Calculated properties

With SG4, we obtain for Lu<sub>6</sub>TaO<sub>12</sub> in R-3, #148 a density of states N(E) averaged over approximately E<sub>F</sub> ± 0.4 eV of 0.494 states/eV per atom. Calculations on AgSbTe<sub>2</sub> in Cmmm, #65 with DFT-r2SCAN yield a volume per atom of 28.0 Å³ per atom. Experimentally, AgSbTe2 (P4/mmm) has a volume of 27.91 Å³/atom (293 K, diffraction).